1. tetragonal Rb-Sr-Ca compound RbSr2Ca3 (space group P4/mmm): DFT-PBEsol (remark: doubtful) isotropically averaged Drude plasma energy 2.453 eV, basal-plane Drude plasma energy ħω_p 2.627 eV, product of resistivity and electron mean free path in the ab plane 26.89 10⁻¹⁶ Ω m²
2. B-ditantalum pentoxide, under biaxial strain of -1% in the (001) plane: DFT-r2SCAN V/N 11.8 Å³ per atom [expt.: unstrained Ta2O5 (Pmmm): volume = 12.73 Å³/atom (diffraction)]
3. Ga2SSe2 (space group Cm): DFT (LDA) V/N 22.4 Å³ per atom
4. hexagonal ZrNbAlC (zirconium niobium aluminum carbide) (space group P6_3mc): LDA+SOC DOS within ~0.2 eV of EF 0.330 states/eV per atom
5. rhombohedral Ge3Sn11 (space group R3m): rev-vdW-DF2 computed E_gap 0.00 eV
6. cubic Hf3N4 (space group I-43d): MS-PBEl heat of formation -1.52 eV/atom
7. rhombohedral ZnPbF6 (zinc lead fluoride) (space group R-3), +3% strain applied along the [1-100] axis: AM05 softest optical mode frequency at q = 0 (negative if unstable) 98.11 1/cm
8. orthorhombic Ca4MgTe2S3 (space group Imm2): DFT-PBEsol heat of formation -1.75 eV/atom